Calculated properties

crystal & symmetry & system & method & remark & result & measured \\
\hline
Si$_{2}$As$_{2}$O & I4/mmm, no. 139 & - & PBE & - & unit cell dimension a 4.659 Å; c 10.17 Å; mass density 3.341 g/cm^3; average nearest-neighbour interatomic distance 1.982 Å & - \\
BaCaTi2O6 & P4mm & +3% biaxial strain in the (001) plane, other dimensions held & PBE & - & calculated band gap E$_{g}$ 1.56 eV & - \\
perovskite lanthanum vanadite & Pnma, no. 62 & spins ferromagnetic & PBE & - & average DOS within approximately ±0.4 eV of the Fermi level 0.493 states/eV per atom; spin polarization P close to the Fermi level 96.85 % & - \\
HfCoNiSi2 & I-4m2 & - & RPBE & - & net magnetic moment μ 0.14 μB per atom & - \\
LuCoIn$_{4}$ & P2/m, no. 10 & - & PBE & - & volume 22.8 A^3/atom & - \\
Mg$_{4}$SeTe$_{3}$ & Pmm2, no. 25 & - & LDA & - & formation enthalpy -0.90 eV atom⁻¹ & - \\
MnFePtPd & Pmmm, no. 47 & at 10 GPa & PBEsol & - & volume 12.9 A^3/atom & - \\
CuSe (copper(II) selenide) & P4/nmm, no. 129 & - & PET-OMAD-S (machine-learned potential) & doubtful: it includes the strain energy of another functional's geometry & formation enthalpy -0.10 eV atom⁻¹ & CuSe (α, P63/mmc): formation enthalpy -39.5 kJ/mol (298.15 K, direct synthesis calorimetry) \\
GaInPSb & R3m, no. 160 & - & PET-MAD-S 1.6 (machine-learned potential) & - & lowest zone-center optical phonon frequency (negative if imaginary) 51.52 cm^-1 & - \\
Zn$_{2}$InAl$_{3}$O$_{8}$ & R$\bar{3}$m, no. 166 & at 4 GPa & PBE & - & calculated band gap E$_{g}$ 2.79 eV & - \\
Pb$_{3}$ZrHf$_{2}$O$_{9}$ & Cmm2, no. 35 & - & MACE-MPA-0 (machine-learned potential) & - & volume 14.8 A^3/atom & - \\
Ga4Al3P7 & R3m & +1% biaxial strain in the (0001) plane & AM05 & - & calculated lowest direct band-gap energy E$_{dir}$ 1.539 eV & - \\
Y$_{4}$Ti$_{3}$SnO$_{14}$ & R$\bar{3}$m, no. 166 & +3% shear strain between [1-100] and [11-20] & r2SCAN & doubtful & conduction-band effective mass 1.58 m_e & - \\
Ag2MgHfSe4 & P-3m1 & - & PET-OMat-S (machine-learned potential) & - & Hill shear modulus 9.73 GPa; VRH Young's modulus 27.22 GPa; C$_{11}$ 47.13 GPa; C$_{12}$ 26.26 GPa; C$_{13}$ 40.56 GPa; C$_{33}$ 168.2 GPa & - \\
TiVI6 & P-31m & +1% uniaxial strain along [0001] & r2SCAN+rVV10 & - & maximum local spin moment 2.353 μB & - \\
fluorite-type nickel disilicide & - & -3% uniaxial strain along [110] & GFN1-xTB (tight binding) & - & lowest zone-center optical phonon frequency (negative if imaginary) 128.4 cm^-1 & - \\
Sb$_{2}$Te$_{3}$ (antimony telluride) & - & 2D slab, -2% biaxial strain in its plane & PET-OMat-S (machine-learned potential) & without LO-TO splitting & highest-frequency Γ mode without LO–TO splitting 179 cm^-1 & - \\
AlB3As4 & P-43m & -1.5% biaxial strain in the (001) plane & RPBE+D3 & - & harmonic mean of the directional hole effective masses 0.222 m_e; energy relative to the unstrained structure 5.063 meV atom⁻¹; mean in-plane stress σ$_{∥}$ (positive = tensile) -3.381 GPa & - \\
Co$_{3}$PtPd$_{8}$Ni$_{4}$ & R3m, no. 160 & at 4 GPa & PBEsol & - & average DOS within approximately ±0.4 eV of the Fermi level 1.317 states/eV per atom; spin polarization P close to the Fermi level -53.26 %; maximum local spin moment 1.982 μB & - \\
SiO$_{2}$ (silica) & R32, no. 155 & - & PBE+D3 & - & volume 16.0 A^3/atom & SiO2 (P3121): volume 12.58 Å³/atom (diffraction) \\
In$_{2}$GeSiO$_{7}$ & Cm, no. 8 & +2.4% biaxial strain in the (010) plane & PBE & - & conduction-band effective mass 0.28 m_e & - \\
AgAlO$_{2}$ (silver aluminate) & P6$_{3}$/mmc, no. 194 & +4.5% biaxial strain in the (0001) plane & PBE & - & calculated band gap E$_{g}$ 1.60 eV & unstrained AgAlO2 (Pna21): band gap 2.95 eV (powder) \\
B4NPAs2 & Pmm2 & - & GFN1-xTB (tight binding) & without LO-TO splitting & highest-frequency Γ mode without LO–TO splitting 1108 cm^-1 & - \\
anatase TiO2 & I41/amd & - & GW (G0W0 from PBEsol) & - & calculated band gap E$_{g}$ 3.67 eV & band gap 3.2 eV (anatase) \\